{"formula": "NiAs-type SnCu", "experimental value": "volume = 19.33 Å³/atom (diffraction)", "xc": "PBEsol", "volume per atom [Å3/atom]": 18.3}
{"formula": "ZnSb2", "sg": "I4122", "case": "on the lattice of CdSb2", "xc": "r2SCAN", "near-Fermi-level density of states (DOS, window half-width ≈ 0.2 eV) [states/eV per atom]": 0.196}
{"formula": "GaBAsSb", "sg": "Pmm2", "xc": "PET-OMAD-S (machine-learned potential)", "remark": "metallic, and in good metals electrons carry most of the heat; the lattice part leaves out scattering by electrons, so may be too high", "lowest Γ-point phonon frequency excluding acoustic modes (imaginary reported as negative) [1/cm]": 93.36, "lattice thermal conductivity at room temperature, averaged over x, y and z [W/(m·K)]": 34.26, "Tr(κL)/3 at room temperature with zero isotopic mass variance [W/(m·K)]": 35.47}
{"formula": "FeMn3B2", "sg": "Fmm2", "xc": "r2SCAN", "lowest Γ-point phonon frequency excluding acoustic modes (imaginary reported as negative) [1/cm]": 255.8}
{"formula": "MgPt2In", "sg": "I4/mmm", "xc": "r2SCAN", "volume per atom [Å3/atom]": 16.5}
{"formula": "Mg6TiO8", "sg": "Fm-3m", "case": "ε_[001] = -0.75%, uniaxial", "xc": "LDA+U", "theoretical direct gap Eg,dir [eV]": 4.257}
{"formula": "PdAu2In", "sg": "P4/mmm", "xc": "LDA (VWN)", "near-Fermi-level density of states (DOS, window half-width ≈ 0.2 eV) [states/eV per atom]": 0.436, "mean Fermi speed [10⁵ m/s]": 6.841}
{"formula": "Mg2PtAg", "sg": "Fm-3m", "xc": "SCAN+rVV10", "formation energy per atom [eV/atom]": -0.68}
{"formula": "Y2CuAl3", "sg": "Cm", "xc": "HSE06", "lowest Γ-point phonon frequency excluding acoustic modes (imaginary reported as negative) [1/cm]": 81.71}
{"formula": "ScNi5", "sg": "F-43m", "case": "ε_biax = +0.8% in the (111) plane", "xc": "PBEsol", "remark": "without LO-TO splitting", "highest Γ-point phonon frequency [1/cm]": 405}
{"formula": "ordered Sn0.5Ge0.5O2", "sg": "I-4m2", "case": "ε_biax = -0.8% in the (001) plane", "xc": "SG4", "theoretical direct gap Eg,dir [eV]": 1.903}
{"formula": "Ti2CuAl3", "sg": "R-3m", "xc": "TM", "net magnetic moment μ [μ_B/atom]": 0.13}
{"formula": "CaSnO3", "sg": "R-3", "xc": "r2SCAN", "remark": "without LO-TO splitting", "highest Γ-point phonon frequency [1/cm]": 623}
{"formula": "Cs3RbAuI2Cl", "sg": "Pm", "xc": "r2SCAN", "maximum phonon frequency at Γ (simulation cell) [1/cm]": 105.4, "Rb4AuI2Cl–Cs4AuI2Cl mixing energy (P2/m endmembers as reference) [meV per atom]": 4.352}
{"formula": "LiLuTe2", "sg": "P3m1", "xc": "PBEsol", "formation energy per atom [eV/atom]": -1.20}
{"formula": "Sc3InY2N6", "sg": "Pmmm", "xc": "DSH", "theoretical direct gap Eg,dir [eV]": 1.620}
{"formula": "Mo2Si", "sg": "P4/nmm", "case": "with the lattice vectors of Ti2Si", "xc": "vdW-DF-cx", "near-Fermi-level density of states (DOS, window half-width ≈ 0.2 eV) [states/eV per atom]": 0.764}
{"formula": "Li3RhO4", "sg": "Cmmm", "case": "ε_biax = -1% in the (010) plane", "xc": "revPBE0", "maximum phonon frequency at Γ (simulation cell) [1/cm]": 710.8, "largest local magnetic moment (spin contribution) [Bohr magnetons]": 0.994, "energy difference ΔE with respect to the unstrained lattice [meV per atom]": 0.915, "mean biaxial stress (tension positive) [GPa]": -1.660}
{"formula": "RbMgAgTe2", "sg": "I-4m2", "case": "+1% [001] uniaxial strain, lateral dimensions fixed", "xc": "mBEEF", "theoretical energy gap [eV]": 2.10}
{"formula": "ZrCoPtZn", "sg": "F-43m", "case": "on the lattice of ZrCoNiZn", "xc": "HSE06", "lowest Γ-point phonon frequency excluding acoustic modes (imaginary reported as negative) [1/cm]": 185.1}
{"formula": "W", "sg": "Pm-3n", "xc": "AM05", "near-Fermi-level density of states (DOS, window half-width ≈ 0.2 eV) [states/eV per atom]": 0.300}
{"formula": "TaIrCoAl", "sg": "P4mm", "xc": "HSE06", "near-Fermi-level density of states (DOS, window half-width ≈ 0.2 eV) [states/eV per atom]": 0.439, "mean Fermi speed [10⁵ m/s]": 6.339}
{"formula": "ScSb3Ga4O12", "sg": "P2", "xc": "MACE-MPA-0+D3(BJ) (machine-learned potential)", "maximum phonon frequency at Γ (simulation cell) [1/cm]": 699.5}
{"formula": "Pb4HgSe2Te3", "sg": "R3m", "xc": "LDA", "theoretical energy gap [eV]": 0.16}